Computed values

* Sr5SSe4 (space group I4/mmm), at 4 GPa: DD-r²SCANH calculated Eg (direct) 3.731 eV
* wolframite-type ScNbO4 (space group P2/c), +2% biaxial strain in the (001) plane: HSE06 calculated Eg (direct) 5.145 eV; vs experiment: unstrained ScNbO4 (monoclinic wolframite-type, P2/c): band gap 4.8 eV (powder, UV-vis diffuse reflectance)
* tetragonal BiSeO (space group I4/mmm, no. 139), -1% [001] uniaxial strain: r²SCAN0 calculated Eg (direct) 2.148 eV
* monoclinic InSe (space group C2/m, no. 12), +3.38% [010]/[100] shear strain: LDA calculated Eg (direct) 1.069 eV; vs experiment: unstrained InSe (rhombohedral, R3m): smallest direct gap 1.35 eV
* rhombohedral CdB2PbO6 (space group R-3, no. 148), (10-10)-plane biaxial strain: +1.2%: HSE06 calculated Eg (direct) 3.288 eV
* GeSi7 (space group R3m): HSE06 calculated Eg (direct) 1.987 eV
* tetragonal Cu2AlBSe4 (space group I-4, no. 82): HSE12s calculated Eg (direct) 2.786 eV
* InAl4AsSb4 (space group R3m), -1.5% uniaxial strain along [11-20]: HSE06 calculated Eg (direct) 0.467 eV
* tetragonal MgBeGe2As4 (space group I-4, no. 82): HSE12s calculated Eg (direct) 1.578 eV, harmonic average of the effective mass of holes over crystal directions 0.211 m_e
* trigonal Sn2As2STe4 (space group P-3m1, no. 164): HSE06 calculated Eg (direct) 0.509 eV, harmonic average of the effective mass of holes over crystal directions 0.124 m_e
* trigonal HfSn2O6 (hafnium tin oxide) (space group P-31m, no. 162): vdW-DF3-opt1 calculated Eg (direct) 2.796 eV
* orthorhombic Cd2HgS2Te (space group Imm2, no. 44): HSE06 calculated Eg (direct) 0.826 eV, harmonic average of the effective mass of holes over crystal directions 0.224 m_e
* rhombohedral CsInI2 (cesium indium iodide) (space group R-3m, no. 166): HSE06 calculated Eg (direct) 3.414 eV
* tetragonal AgBiOSe (space group P4/nmm, no. 129), +3% biaxial strain parallel to (110), zero out-of-plane strain: HSE06 calculated Eg (direct) 1.007 eV, strain energy Es 17.83 meV per atom, mean biaxial stress (tension positive) 4.641 GPa
* rhombohedral CdAl4As4S (space group R3m, no. 160), (10-10)-plane biaxial strain: -1%: r²SCAN0 calculated Eg (direct) 3.384 eV
* triclinic In2Si2S3O3 (space group P1, no. 1): HSE06 calculated Eg (direct) 2.860 eV